First-principles data

- Nd2NiMnO6 [P21/c]: r2SCAN+U, at 300 K with vibrations r2SCAN+U volume at 300 K including vibrational effects 11.56 Å³/atom
- Li4Cr5Ti3O16 [P2/m]: r2SCAN+U, at 300 K with vibrations r2SCAN+U volume at 300 K including vibrational effects 10.33 Å³/atom
- tetragonal perovskite PbVO3: r2SCAN+U, at 300 K with vibrations r2SCAN+U volume at 300 K including vibrational effects 13.85 Å³/atom [measured: volume 13.49 Å³/atom (293 K, diffraction)]
- double perovskite Tb2NiMnO6: r2SCAN+U, at 300 K with vibrations r2SCAN+U volume at 300 K including vibrational effects 11.02 Å³/atom
- Ni-diopside (CaNiSi2O6): r2SCAN+U, at 300 K with vibrations r2SCAN+U volume at 300 K including vibrational effects 11.07 Å³/atom [measured: volume 10.88 Å³/atom (diffraction)]
- CaV2(AsO4)2F2 [C2]: r2SCAN+U, at 300 K with vibrations r2SCAN+U volume at 300 K including vibrational effects 13.17 Å³/atom
- BaV10O17 [C2/c]: r2SCAN+U, at 300 K with vibrations r2SCAN+U volume at 300 K including vibrational effects 10.93 Å³/atom
- MgMn2(PO4)2 [P-1]: r2SCAN+U, at 300 K with vibrations r2SCAN+U volume at 300 K including vibrational effects 12.21 Å³/atom
- NiTiF6 [R-3]: r2SCAN+U, at 300 K with vibrations r2SCAN+U volume at 300 K including vibrational effects 13.04 Å³/atom
- K2Mn3Br8 [R-3m]: r2SCAN+U+rVV10, at 300 K with vibrations r2SCAN+U volume at 300 K including vibrational effects 31.80 Å³/atom
- β-copper tetraborate: r2SCAN+U, at 300 K with vibrations r2SCAN+U volume at 300 K including vibrational effects 7.54 Å³/atom